DFT results

Within hybrid DFT (HSE06), SrCu2O2 (I4_1/amd) is found to have a high-frequency dielectric constant ε∞ of 4.75, a refractive index n of 2.18, a n_max − n_min of 0.044, a R (below Eg) of 0.137 and an electronic polarisability of 9.67 Å³ per formula unit. Within r2SCAN+rVV10, CaMgTe2 (R-3m) (at 300 K) is found to have a lattice thermal conductivity of 3.6 W/(m K), a lattice contribution to thermal conductivity in the isotopically pure limit of 3.7 W/(m K), a phonon thermal conductivity for a grain size of 100 nm of 2.5 W/(m K), a thermal diffusivity of the lattice of 2.6 mm²/s, an isochoric heat capacity Cv of 1.38 MJ/(m³ K) and a heat-capacity-weighted relative anharmonic linewidth (% of phonon frequency) of 3.9. Within DFT (r2SCAN), the Ca(2p) photoemission peak of Ca3MgO4 (Pmmm) (reference: calcium, in space group 225) is found to have a VBM-referenced binding energy (BE) of 343.33 eV, a BE shift of -2.87 eV, an initial-state shift of -5.42 eV and a screening contribution to the core-level shift of 2.55 eV. Within DFT (r2SCAN), α-silver antimony sulfide (C2/c) (300 K) is found to have a lattice thermal conductivity of 0.70 W/(m K), a lattice contribution to thermal conductivity in the isotopically pure limit of 0.70 W/(m K), a phonon thermal conductivity for a grain size of 100 nm of 0.57 W/(m K), a thermal diffusivity of the lattice of 0.43 mm²/s, an isochoric heat capacity Cv of 1.60 MJ/(m³ K) and a heat-capacity-weighted relative anharmonic linewidth (% of phonon frequency) of 4.2. Experiment gives AgSbS2 (alloy, Fm-3m) a thermal conductivity of 0.4 W/(m K) (300 K). Ni2AuSn4 (R-3m) was studied in DFT (r2SCAN), where its rms atomic displacement of nickel per Cartesian direction at 0 K equals 0.044 Å, its rms atomic displacement of gold per Cartesian direction at 0 K equals 0.035 Å and its rms atomic displacement of tin per Cartesian direction at 0 K equals 0.037 Å. Ac2NI2Cl (Ibam) was studied in r2SCAN+rVV10, where its rms displacement of Ac along the a axis at 298 K equals 0.098 Å, its rms vibrational amplitude of Ac in the b direction at 298 K equals 0.101 Å, its r.m.s. amplitude of thermal vibration of Ac along the c-axis at T = 298 K equals 0.084 Å, its rms displacement of N along the a axis at 298 K equals 0.100 Å, its rms vibrational amplitude of N in the b direction at 298 K equals 0.104 Å and its r.m.s. amplitude of thermal vibration of N along the c-axis at T = 298 K equals 0.083 Å. GaAl3N4 (Cm) was studied in DFT (r2SCAN), where its average static dielectric constant equals 8.5, its mean polar phonon frequency equals 107 meV and its average phonon energy equals 63 meV. Within DFT (r2SCAN), ThIr3B2 (P6/mmm) is found to have a percent a-axis strain at 1% volumetric strain of 0.29 and a percent change in lattice parameter c per 1% change in volume of 0.42. Within hybrid DFT (HSE06), the Mg(2p3/2) photoemission peak of magnesium pyrovanadate (Mg2V2O7) (P-1) is found to have a VBM-referenced binding energy (BE) of 46.70 eV. InSe3 (P1) was studied in r2SCAN and r2SCAN+rVV10, where its high-frequency dielectric constant ε∞ equals 8.53, its phonon contribution to the static permittivity equals 5.72, its refractive index n equals 2.92, its n_max − n_min equals 0.403, its R (below Eg) equals 0.240 and its electronic polarisability equals 19.6 Å³ per formula unit. Within r2SCAN+rVV10 and r2SCAN, Sb2Te2Se (R3m) is found to have an electron Fröhlich parameter αe of 0.254, an electron polaron stabilization energy of 4.1 meV, an electron effective mass including polaronic renormalisation of 0.12 m0, a Fröhlich coupling constant α for holes of 0.373, a binding energy of the hole polaron of 6.1 meV and a hole polaron effective mass of 0.28 m0. FeOCl-type titanium nitride bromide was studied in r2SCAN+SOC (remark: The undoped crystal's own electrons and holes change the coefficient by 10 μV/K or more up to 10¹⁸ per cm³ at 900 K, and the second set's often at heavier doping and lower temperature too. Those values hang on the gap, and on giving electrons and holes the same relaxation time. r2SCAN usually makes a gap too narrow. HSE06 gives these bands a gap of 1.61 eV), where its undoped Seebeck coefficient α at 600 K (scattering rate ∝ DOS) equals 59 μV K⁻¹ and its undoped Seebeck coefficient α at 900 K (scattering rate ∝ DOS) equals 28 μV K⁻¹.